{"formula": "Sc5HfN5", "sg": "C2/m", "xc": "r²SCAN+rVV10", "G [GPa]": 149, "elastic modulus [GPa]": 356}
{"formula": "trigonal Zr3Tl2C2", "sg": "P-3m1", "xc": "r2SCAN meta-GGA", "cell volume per atom [Å3/atom]": 18.4}
{"formula": "Fe4Pd5B", "sg": "P1", "xc": "r2SCAN meta-GGA", "cell volume per atom [Å3/atom]": 13.3}
{"formula": "orthorhombic Fe2SiB2", "sg": "Cmmm", "xc": "r2SCAN meta-GGA", "total magnetic moment per atom [Bohr magnetons per atom]": 0.53}
{"formula": "Sc3AlO6", "sg": "Ia-3", "xc": "HSE06 hybrid DFT", "cell volume per atom [Å3/atom]": 11.0}
{"formula": "trigonal CuMg30GaV16O72", "sg": "P3", "xc": "r2SCAN meta-GGA", "remark": "or more", "effective hole mass m_h* along the direction of smallest mass [m₀]": 50.00, "m_h* along the heaviest direction [m₀]": 50}
{"formula": "Na3VO4", "sg": "Pmn21", "case": "interstitial He", "xc": "r2SCAN meta-GGA", "remark": "in a cell of 16 atoms", "binding energy of an extra helium atom to the host lattice [eV]": -0.26, "excess volume of the cell with one added He atom over the pristine cell [Å^3]": 3.1}
{"formula": "orthorhombic Cs2HfO3", "sg": "Cmcm", "xc": "r²SCAN+rVV10", "cell volume per atom [Å3/atom]": 25.1}
{"formula": "RbAl7O2N6", "sg": "Cmc21", "xc": "r²SCAN+rVV10", "mass per unit volume [g/cm3]": 3.56, "signed distance to the hull of all other phases (positive above) [meV/atom]": 61, "cohesion energy [eV/atom]": 5.75}
{"formula": "tetragonal ordered Mg0.5Cd0.5BeTe2", "sg": "I-42m", "xc": "r2SCAN meta-GGA", "mass per unit volume [g/cm3]": 4.90, "signed distance to the hull of all other phases (positive above) [meV/atom]": 64, "cohesion energy [eV/atom]": 3.01}
{"formula": "triclinic Ca5Zn3Ge4O16", "sg": "P-1", "case": "(101)-oriented surface", "xc": "r2SCAN meta-GGA", "surface formation energy [J/m2]": 1.14}
{"formula": "beta-magnesium molybdate", "xc": "r2SCAN meta-GGA", "self-trapping energy of the electron polaron [eV]": 0.89, "self-trapped electron level depth [eV]": 2.02, "Mo-site electron polaron level below the conduction band edge [eV]": 2.02}
{"formula": "tetragonal IrGe2", "sg": "I4_1/acd", "case": "(116)-oriented surface", "xc": "r2SCAN meta-GGA", "work function φ [eV]": 4.72}
{"formula": "monoclinic Ag2CdSnSe2S2", "sg": "Pm", "xc": "r²SCAN+rVV10", "formation energy per atom [eV/atom]": -0.38}
{"formula": "rhombohedral Ga16Al15Ge2As31", "sg": "R3m", "xc": "r²SCANh", "theoretical band gap [eV]": 0.88}
{"formula": "tetragonal lithium orthovanadate", "sg": "I-42m", "xc": "r2SCAN meta-GGA", "B_0 [GPa]": 71}
{"formula": "triclinic Ca48HfAl17", "sg": "P-1", "case": "(10-3)-oriented surface", "xc": "r2SCAN meta-GGA", "work function φ [eV]": 2.70}
{"formula": "monoclinic Hf3Nb2Sb3", "sg": "C2/m", "xc": "r2SCAN meta-GGA", "G [GPa]": 60, "elastic modulus [GPa]": 157}
{"formula": "tetragonal YZn(PO4)(SO4)", "sg": "I-4m2", "xc": "r2SCAN meta-GGA", "total magnetic moment per atom [Bohr magnetons per atom]": 0.00}
{"formula": "rhombohedral Co3PtAl4", "sg": "R-3m", "xc": "r2SCAN meta-GGA", "cell volume per atom [Å3/atom]": 12.3}
{"formula": "rhombohedral Na4Sn2Si3O12", "sg": "R-3c", "case": "(01-12)-oriented surface", "xc": "r2SCAN meta-GGA", "surface formation energy [J/m2]": 1.03}
{"formula": "rhombohedral KGdO2", "sg": "R-3m", "xc": "an estimate of Ce³⁺'s light (r²SCAN+U ΔSCF and a learned potential's force constants)", "estimated Stokes shift of the Ce³⁺ emission [eV]": 0.33, "estimated bandwidth of each component of the Ce³⁺ emission doublet at 300 K [meV]": 249}
{"formula": "orthorhombic AgNb2O6", "sg": "I222", "xc": "r2SCAN meta-GGA", "cell volume per atom [Å3/atom]": 12.8}
{"formula": "monoclinic ordered NaBa1.5Ca2.5B3N6", "sg": "P2/m", "xc": "r²SCAN+U ΔSCF, scaled to measurement", "predicted lowest Ce³⁺ 4f → 5d excitation energy [eV]": 2.41}